Q: What does r²SCAN+SOC give for bismuth replacing iridium in A15 Nb3Ir (1-in-8 replacement)?
A: The DOS near EF (about ±0.4 eV) is 0.759 states/eV per atom.

Q: What does PBEsol+SOC give for InCo2U2 [P4/mbm]?
A: The DOS near EF (about ±0.4 eV) is 1.917 states/eV per atom.

Q: What does HSE06 hybrid DFT give for the (110) Al3Rh2Fe surface [P4/mmm] (6.2 Å thick)?
A: The E_vac − EF is 4.73 eV.

Q: What does r2SCAN meta-GGA give for SnTiZr [P-62m]?
A: The unit-cell parameter a is 7.474 Å, the unit cell dimension c is 3.884 Å, the density is 6.834 g/cm³, the average nearest-neighbour interatomic distance is 2.835 Å and the minimum nearest-neighbour distance is 2.719 Å.

Task: estimate the r2SCAN meta-GGA result for the (110) RhRu4Ti5 surface [P4/mmm] (4.3 Å thick).
Answer: specific surface energy 2.41 J/m²

Q: What does GW (G₀W₀@r²SCAN) give for FeSr2O3F [I4mm]?
A: The theoretical largest spacing between adjacent energy levels near the Fermi level is 3.477 eV and the theoretical occupied-unoccupied gap is 3.477 eV.

Q: What does vdW-DF-cx give for substitutional Fe on the Mn site (Fe_Mn) in SnMnNa2O4 [P2/m] (1 of 4 replaced) (remark: doubtful: it includes the strain energy of another functional's geometry)?
A: The ΔE_sub is 0.89 eV.

Task: estimate the GGA-PBEsol result for LaAg2Sn2 [I4/mmm].
Answer: DOS near EF (about ±0.2 eV) 0.269 states/eV per atom, c11 110.2 GPa, c12 54.10 GPa, c13 64.82 GPa, c33 120.5 GPa and c44 -10.68 GPa

Q: What does HSE06 hybrid DFT give for Ta2LaSi2C [P4/mmm]?
A: The DOS near EF (about ±0.4 eV) is 0.402 states/eV per atom.

Q: What does r²SCAN+D3(BJ) give for substitutional Sb on the Te site (Sb_Te) in ordered In0.5Ga0.5S0.5Te0.5 [P-6m2] (1 of 8 replaced)?
A: The ΔE_sub is 1.12 eV.

Task: estimate the HSE06 hybrid DFT result for a neutral Al antisite on the As site (Al_As) (site 2 of 2) in Al7As4Sb3 [Imm2] (supercell of 28 atoms).
Answer: theoretical largest spacing between adjacent energy levels near the Fermi level 0.699 eV and theoretical occupied-unoccupied gap 0.000 eV
As measured, Al7As4Sb3 (alloy, F-43m) has a band gap of 1.64 eV (film, photocurrent spectrum).

Q: What does DFT-LDA give for tetragonal GeS2 [I-42d] (remark: doubtful: it relaxed to a cell whose proportions differ from the given one's by over 8%)?
A: The E_form is -0.42 eV per atom.
In experiments on GeS2 (P21/c), the formation enthalpy is -125 kJ/mol, or -0.431 eV per atom (at 298 K, by fluorine bomb calorimetry).

Task: estimate the r2SCAN meta-GGA result for substitutional K on the Sr site (K_Sr) in Pd2SrGe2 [I4/mmm] (1 of 5 replaced).
Answer: unit-cell parameter a 4.388 Å, unit cell dimension c 10.39 Å, mean dopant-site bond length (CN = 18) 3.452 Å and relative change in mean atomic volume 0.488 %

Task: estimate the DFT-LDA result for the neutral Cs self-interstitial (Cs_i) in TiCs2Sb2 [Ibam] (30-atom cell, chemical potentials of the pure elements) (remark: doubtful: it includes the strain energy of another functional's geometry).
Answer: ΔEf -0.36 eV

Task: estimate the GGA-PBEsol result for the (110) surface of RuNi2Cu2Al5 [P4/mmm] (8.4 Å film).
Answer: specific surface energy 1.69 J/m²

Q: What does DFT-LDA give for a neutral Zn antisite on the Sn site (Zn_Sn) in SnZnSc [Pnma] (supercell of 24 atoms)?
A: The DOS near EF (about ±0.4 eV) is 0.559 states/eV per atom.